Crystal; Symmetry; Method; Remark; Result; experiment
cubic barium titanate; Pm3̄m, cubic; r2SCAN0; -; volume 12.5 Å³/atom; volume = 13.61 Å³/atom (diffraction)
kesterite copper zinc germanium selenide; -; optB88-vdW; -; volume 22.6 Å³/atom; Cu2ZnGeSe4 (I-42m): volume = 21.73 Å³/atom (diffraction)
CaPtO3; Cmcm; rVV10; -; calculated energy band gap 1.16 eV; -
barium manganese fluoride; Cmc2₁, orthorhombic; GGA-PBEsol; -; "cell length a 4.204 Å; b lattice parameter 15.046 Å; c 5.912 Å"; a = 4.22, b = 15.1, c = 6 Å (255 K, diffraction, on the paper's own axes)
iron orthogermanate; Fd3̄m, cubic; DFT-LDA; in its own antiferromagnetic order; magnetization M 0.00 μ_B/atom; -
Ce₃Ga₃Ge₂O₁₀S₃; P6̄2c, hexagonal; rev-vdW-DF2; -; magnetization M 0.14 μ_B/atom; -
bromargyrite (silver bromide); -; r2SCANh; without LO-TO splitting; highest phonon wavenumber at q = 0 (without LO–TO splitting) 81 1/cm; highest zone-centre phonon = 85 cm⁻¹ (25 K, far-infrared reflection)
Sr₂CaWO₆; P2₁/c, monoclinic; RPBE; -; volume 14.7 Å³/atom; volume = 13.84 Å³/atom (293 K, diffraction)